{"compound": "titanium oxide TiO2", "space_group": "Fd-3m", "system": "under biaxial strain of -2.25% in the (110) plane, other dimensions fixed", "lab value": "unstrained TiO2 (anatase, I41/amd): electron mass = 1 m_e (single crystal)", "method": "PBE", "electron effective mass m* [m_0]": 0.88}
{"compound": "In2PAs", "space_group": "P3m1", "system": "+3% biaxial strain in the (0001) plane, other dimensions held", "method": "r2SCAN", "calculated electronic band gap [eV]": 0.15}
{"compound": "indium aluminum arsenide InAl2As3", "space_group": "P3m1", "method": "PBE", "electron effective mass m* [m_0]": 0.07}
{"compound": "scandium silver oxide ScAgO3", "space_group": "P6_3cm", "method": "LDA", "average volume per atom [Å3/atom]": 11.9}
{"compound": "ordered ReS1.5Se0.5", "space_group": "P3m1", "method": "PBE+rVV10L", "formation energy from the elements [eV/atom]": -0.27}
{"compound": "niobium carbide NbC2", "space_group": "P6/mmm", "method": "r2SCAN", "calculated electronic band gap [eV]": 0.00}
{"compound": "nickel zinc germanide Ni2ZnGe", "space_group": "Fm-3m", "system": "under 1.5 GPa pressure", "method": "PBEsol", "density of states within about 0.2 eV of the Fermi energy [states/eV per atom]": 0.464, "average Fermi velocity [10⁵ m/s]": 6.510}
{"compound": "magnesium bismuth bromide Mg2BiBr", "space_group": "R-3m", "method": "MACE-MPA-0 (machine-learned potential)", "lowest zone-center optical phonon frequency (negative if imaginary) [cm^-1]": -50.41}
{"compound": "hafnium tin selenide HfSnSe4", "system": "two-dimensional (2D) nanosheet", "method": "WC", "density of states within about 0.2 eV of the Fermi energy [states/eV per atom]": 0.212}
{"compound": "ordered Si0.25Ge0.75", "space_group": "P-4m2", "method": "r2SCAN", "lowest zone-center optical phonon frequency (negative if imaginary) [cm^-1]": 95.25}
{"compound": "magnesium tin cadmium selenide Mg2SnCdSe4", "space_group": "P4/mmm", "method": "PBEsol", "formation energy from the elements [eV/atom]": -0.81}
{"compound": "thallium gallium fluoride TlGaF4", "space_group": "I-4m2", "method": "PBE", "density [g cm⁻³]": 5.056, "mean nearest-neighbour (NN) spacing [angstrom]": 1.998, "length of lattice vector a [angstrom]": 7.684}
{"compound": "TiW4 intermetallic", "space_group": "C2/m", "method": "EAM (force field)", "lowest zone-center optical phonon frequency (negative if imaginary) [cm^-1]": 109.6}
{"compound": "CrNi2O8P2", "space_group": "P2_1/c", "method": "PBE+U", "length of lattice vector a [angstrom]": 4.864, "b-axis lattice constant [angstrom]": 9.589, "c-axis lattice parameter [angstrom]": 8.020, "lattice parameter β (conventional cell) [deg]": 126.3}
{"compound": "WMoTe4", "space_group": "P-6m2", "system": "-1.6% uniaxial strain along [1-100]", "method": "rVV10", "calculated electronic band gap [eV]": 0.72}
{"compound": "gallium aluminum nitride GaAl2N3", "space_group": "Pm", "system": "ε_[010] = +1%, uniaxial", "lab value": "GaAl2N3 (alloy, P63mc): band gap = 4.87 eV (film, optical transmittance and reflectance)", "method": "HSE06@PBE", "calculated minimum direct band gap [eV]": 4.292}
{"compound": "Ta2WCo9 intermetallic", "space_group": "P-3m1", "method": "PBE", "average volume per atom [Å3/atom]": 11.8}
{"compound": "zinc lead tin phosphide Zn3PbSn2P6", "space_group": "P-4m2", "method": "SevenNet-l3i5 (machine-learned potential)", "average volume per atom [Å3/atom]": 23.9}
{"compound": "vanadium platinum sulfide VPtS4", "space_group": "P2/m", "method": "LDA", "formation energy from the elements [eV/atom]": -0.75}
{"compound": "wurtzite ZnO", "space_group": "P63mc", "system": "+1.5% biaxial strain in the (0001) plane", "lab value": "unstrained ZnO (P63mc): a = 3.24, c = 5.19 Å; unstrained ZnO (hexagonal, P63mc): density = 5.66 g/cm³", "method": "PBEsol", "length of lattice vector a [angstrom]": 3.280, "c-axis lattice parameter [angstrom]": 5.133, "density [g cm⁻³]": 5.652, "mean nearest-neighbour (NN) spacing [angstrom]": 1.980, "minimum first-shell distance around Zn [angstrom]": 1.980, "longest Zn–X distance (X = first-shell neighbor) [angstrom]": 1.987}
{"compound": "Fe4Co3 intermetallic", "space_group": "R3", "system": "under 10 GPa pressure", "method": "MEAM (force field)", "average volume per atom [Å3/atom]": 11.1}
{"compound": "AuGa4", "space_group": "Ccce", "method": "PBEsol", "average volume per atom [Å3/atom]": 18.3}
{"compound": "AsB3PSb", "space_group": "P3m1", "method": "PET-OMAD-S (machine-learned potential)", "formation energy from the elements [eV/atom]": 0.06}
{"compound": "Ta5TiC3Si3", "space_group": "Cm", "system": "-2.25% biaxial strain in the (001) plane, other dimensions held", "method": "PBEsol", "density of states within about 0.4 eV of the Fermi energy [states/eV per atom]": 0.405, "strain energy [meV per atom]": 21.57, "mean in-plane normal stress in the tension-positive convention [GPa]": -12.00}